Calculated properties

* ZnGaAlSeTe3 (P1): PBEsol ΔH_f -0.4 eV atom⁻¹
* Ir3Au (R-3m), +1% biaxial strain in the (0001) plane: SevenNet-0 (machine-learned potential) (remark: without LO-TO splitting) highest-frequency Γ mode without LO–TO splitting 145 1/cm
* Be (P6_3/mmc): PET-OMAD-S (machine-learned potential) mean atomic volume 8 Å3/atom [experimental value: volume = 8.11 Å³/atom (diffraction)]
* Li2MgGa (Fm-3m): PBEsol (remark: without LO-TO splitting) highest-frequency Γ mode without LO–TO splitting 361 1/cm
* CsBiIn2Br6 (R3): r2SCAN CBM effective mass 1.02 mₑ
* KInCl3 (R3), -0.5% biaxial strain in the (0001) plane: r2SCAN cell parameter a 7.535 Å, unit-cell parameter c 19.33 Å, mass per unit volume 2.728 g/cm^3, mean nearest-neighbour (NN) spacing 2.706 Å, shortest Cl–neighbor distance in the first coordination shell 2.522 Å, distance from Cl to its farthest first-shell neighbor 2.566 Å
* K2ThSb2 (P-3m1): HISS+SOC theoretical minimum direct band gap 1.534 eV, harmonic average of the effective mass of holes over crystal directions 0.322 mₑ
* Au3Cu (Pm-3m), +2% biaxial strain in the (110) plane: r2SCAN (remark: without LO-TO splitting) highest-frequency Γ mode without LO–TO splitting 161 1/cm
* BaPtCd3 (I4mm), on the lattice of BaPtIn3: r2SCAN (remark: without LO-TO splitting) highest-frequency Γ mode without LO–TO splitting 146 1/cm
* BaCuO2 (Cmcm): r2SCAN largest local magnetic moment (spin contribution) 0.567 μ_B
* Ag2HgSnS4 (I-42m), +1% uniaxial strain along [001]: HSE06 theoretical minimum direct band gap 1.021 eV, E(ε) − E(0) 0.238 meV per atom, stress along the uniaxial loading direction (positive for tension) 0.309 GPa [experimental value: unstrained Ag2HgSnS4 (wurtzite-stannite, Pmn21): band gap = 1.32 eV]
* ZrVInC (P-3m1): r2SCAN+D3(BJ) near-Fermi-level density of states (DOS, window half-width ≈ 0.2 eV) 0.547 states/eV per atom
* B2 NiAl, +1.5% shear strain between [110] and [001]: LDA (remark: without LO-TO splitting) highest-frequency Γ mode without LO–TO splitting 323 1/cm
* Y2TiNiCu2Al3 (Amm2): PBEsol mean atomic volume 17 Å3/atom
* Ge2ZnS2Te (P3m1): r2SCAN (remark: doubtful: it relaxed to a cell whose proportions differ from the given one's by over 8%) elastic constant C13 10.67 GPa, elastic constant C33 8.32 GPa, elastic constant C44 3.92 GPa, Poisson's ratio (Voigt–Reuss–Hill average) 0.292, longitudinal sound velocity v_l (polycrystalline) 2.791 km/s, transverse elastic wave velocity in the polycrystal 1.512 km/s
* ScInGa2N4 (R-3m), +2.4% biaxial strain in the (0001) plane: HSE06 (remark: doubtful: the step to a band edge, which was taken from another method's bands, may not hold here) theoretical bandgap 2.5 eV